Calculated properties

| compound | space group | case | measured | functional | remark | result |
|---|---|---|---|---|---|---|
| Sn3GeO4 | Cm | - | - | rVV10 | - | V/N 17.9 Å^3/atom |
| monoclinic MoCrB$_{8}$ | C2/m, monoclinic | ε_[010] = -0.8%, uniaxial | - | GGA-PBEsol | - | lattice constant a 7.436 Å; length of lattice vector b 2.866 Å; c 7.410 Å; density 4.983 g/cm^3; mean NN distance 1.825 Å; minimum first-shell distance around B 1.738 Å |
| monoclinic Sb$_{2}$ScAlO$_{6}$ | C2/m, monoclinic | constrained to the Sb$_{2}$FeAlO$_{6}$ lattice | - | GGA-PBEsol | - | mean NN distance 1.899 Å; avg. NN distance at the Sc site (6 neighbors) 1.944 Å |
| trigonal WMo$_{2}$N$_{3}$ | P$\bar{3}$m1, trigonal | uniaxial [1$\bar{1}$00] strain of -3%, laterally clamped | - | MACE-MPA-0 (machine-learned potential) | - | strain-induced change in total energy 22.00 meV atom⁻¹; uniaxial stress (+ tensile, − compressive) -24.85 GPa |
| rhombohedral ordered Ta$_{0.4}$Nb$_{0.6}$P | R$\bar{3}$m, rhombohedral | - | - | PET-OMAD-S (machine-learned potential) | without LO-TO splitting | highest optical phonon frequency at Γ 414 1/cm |
| monoclinic ZrSi$_{5}$N$_{8}$ | Pm, monoclinic | -2.4% biaxial strain parallel to (100) | - | GGA-PBE | - | first-shell N bond distance (max.) 1.837 Å; strain along the (100) plane normal 1.960 % |
| trigonal CoPtCu | P3m1, trigonal | - | - | WC | - | D(E) averaged from about 0.2 eV below to about 0.2 eV above E$_{F}$ 0.917 states/eV per atom; Fermi-surface average of v$_{F}$ 3.731 10⁵ m/s; near-E$_{F}$ spin polarization -62.02 %; largest atomic spin magnetic moment 1.758 Bohr magnetons |
| tetragonal Ca$_{3}$AsTaO$_{7}$ | I4mm, tetragonal | - | - | PBE+D3(BJ) | - | formation energy from the elements -2.57 eV per atom |
| monoclinic BiSbS$_{3}$ | C2, monoclinic | +3% biaxial strain parallel to (001) | - | r2SCAN+D4 | - | V/N 27.7 Å^3/atom |
| rhombohedral ordered AlTe$_{0.5}$Se$_{0.5}$ | R3m, rhombohedral | - | - | MACE-MPA-0+D3(BJ) (machine-learned potential) | - | lowest zone-centre optic mode frequency (negative when imaginary) 59.13 1/cm |
| Ge4SeSTe2 | P2/m, No. 10 | - | - | MACE-MPA-0 (machine-learned potential) | - | K$_{0}$ 56 GPa |
| SnGe3 | R3m | -1.5% uniaxial strain along [11-20] | - | GFN1-xTB (tight binding) | - | V/N 26.0 Å^3/atom |
| GeSb$_{2}$Se$_{4}$ | - | sheet | - | HSE03 | doubtful | electron affinity χ 4.65 eV |
| tetragonal KMgBi | P4/nmm, tetragonal | - | - | revTPSS | doubtful | harmonic average of the effective mass of holes over crystal directions 0.168 m_e |
| hexagonal CoBC | P$\bar{6}$m2, hexagonal | - | - | GGA-PBEsol | - | D(E) averaged from about 0.2 eV below to about 0.2 eV above E$_{F}$ 1.033 states/eV per atom; near-E$_{F}$ spin polarization -87.54 %; largest atomic spin magnetic moment 1.593 Bohr magnetons |
| rhombohedral Li$_{2}$TaNbO$_{6}$ | R3, rhombohedral | - | - | r²SCAN | doubtful: it includes the strain energy of another functional's geometry | formation energy from the elements -2.84 eV per atom |
| hexagonal ordered Zr$_{0.5}$Ti$_{0.5}$N | P$\bar{6}$m2, hexagonal | - | - | MACE-MPA-0 (machine-learned potential) | - | formation energy from the elements -1.38 eV per atom |
| InGaO3 | Cm | +3.6% biaxial strain in the (001) plane, other dimensions held | - | GGA-PBE | doubtful | harmonic average of the effective mass of holes over crystal directions 0.735 m_e |
| normal spinel magnesium thioindate | - | - | - | GGA-PBEsol | - | formation energy from the elements -0.85 eV per atom |
| rock-salt stannous selenide | Fm$\bar{3}$m, cubic | - | SnSe (Pnma): Debye temperature = 142 K (single crystal, 300 K, from elastic constants, from sound velocities along b, ultrasonic pulse-echo) | r²SCAN | doubtful | θ$_{D}$ from elastic constants 254.4 K |
| scheelite-type NaO$_{4}$I | I4$_{1}$/a, tetragonal | +3% biaxial strain parallel to (001) | unstrained NaO4I (I41/a): volume = 14.18 Å³/atom (diffraction) | GGA-PBE | - | V/N 15.5 Å^3/atom |
| tetragonal Fe$_{3}$PtNi$_{4}$ | P4/mmm, tetragonal | ε_[001] = +0.5%, uniaxial | - | GGA-PBEsol | - | V/N 11.4 Å^3/atom |
| Cd4S3Se | Pmm2 | - | - | GGA-PBE | without LO-TO splitting | highest optical phonon frequency at Γ 272 1/cm |
| monoclinic YSc$_{2}$In$_{3}$N$_{6}$ | Cm, monoclinic | +2.4% (001) biaxial strain, out-of-plane dimension fixed | - | GGA-PBE | - | strain-induced change in total energy 16.48 meV atom⁻¹; average in-plane normal stress (+ tensile, − compressive) 8.010 GPa |
| tetragonal barium aluminum tantalate (Ba$_{2}$AlTaO$_{6}$) | P4/mmm, tetragonal | - | - | MACE-MPA-0 (machine-learned potential) | - | K$_{0}$ 148 GPa |
| orthorhombic BaPbZr$_{2}$O$_{6}$ | Amm2, orthorhombic | - | - | BLYP | doubtful | conduction-band effective mass 0.69 m_e |
| iron triantimonide skutterudite | - | - | - | GGA-PBE | - | V/N 24.2 Å^3/atom |
| monoclinic In$_{2}$Ga$_{3}$AlN$_{6}$ | Pm, monoclinic | +1.5% biaxial strain parallel to (001) | - | PET-OMat-S (machine-learned potential) | - | strain-induced change in total energy 5.971 meV atom⁻¹; average in-plane normal stress (+ tensile, − compressive) 4.706 GPa |
| ZrV6N7 | R-3 | - | - | r²SCAN | - | D(E) averaged from about 0.4 eV below to about 0.4 eV above E$_{F}$ 0.680 states/eV per atom |
| orthorhombic CoPd$_{3}$B$_{2}$ | Fmm2, orthorhombic | - | - | MACE-MPA-0 (machine-learned potential) | without LO-TO splitting | highest optical phonon frequency at Γ 391 1/cm |
| HfZr3O8 | C2/m | at 16 GPa | - | r²SCAN | - | lattice constant a 11.69 Å; length of lattice vector b 3.526 Å; c 6.106 Å; density 7.772 g/cm^3; mean NN distance 2.151 Å; minimum first-shell distance around Hf 2.142 Å |
| FeTaS4 | Cmmm | +0.5% biaxial strain in the (001) plane | - | SevenNet-l3i5 (machine-learned potential) | - | strain-induced change in total energy 0.399 meV atom⁻¹; average in-plane normal stress (+ tensile, − compressive) 0.732 GPa |